Computed values

When tetragonal ZrTe (zirconium monotelluride) [P4/nmm, tetragonal] (-2.4% biaxial strain parallel to (001)) is calculated with rVV10 (remark: doubtful), the total energy per atom referenced to zero strain is 18.40 meV atom⁻¹.
We ran hybrid DFT (HSE06) on orthorhombic TiTa3 [Cmcm, orthorhombic] and found that its density of states N(E) averaged over approximately E_F ± 0.2 eV is 1.238 states/eV per atom.
When trigonal NaRhS2 [P-3m1, trigonal] (ε_[11-20] = +2%, uniaxial) is calculated with SevenNet-0 (machine-learned potential), the average volume per atom is 18.5 A^3/atom.
We ran DFT-PBEsol on monoclinic Na2CdSSe [Cm, monoclinic] and found that its highest zone-center phonon frequency of the computed cell is 288.6 cm-1.
We ran PET-OMat-S (machine-learned potential) on tetragonal Ni4BC [P4/mmm, tetragonal] (using the Ag4BC cell parameters) and found that its lowest zone-centre optic mode frequency (negative when imaginary) is -283.0 cm-1.
We ran hybrid DFT (HSE06) on orthorhombic WTi3N4 [Pmm2, orthorhombic] (remark: doubtful: it includes the strain energy of another functional's geometry) and found that its formation enthalpy is -1.35 eV per atom.
When tetragonal Ta4WRu [P4/mmm, tetragonal] is calculated with r2SCAN+SOC, the average volume per atom is 16.8 A^3/atom.
We ran DFT-PBEsol on CsBrF6 [R-3m] (+2.25% biaxial strain in the (11-20) plane) (remark: without LO-TO splitting) and found that its highest phonon wavenumber at q = 0 (without LO–TO splitting) is 553 cm-1. In the lab, unstrained CsBrF6 (R-3) shows a highest zone-centre phonon of 562 cm⁻¹ (powder, Raman).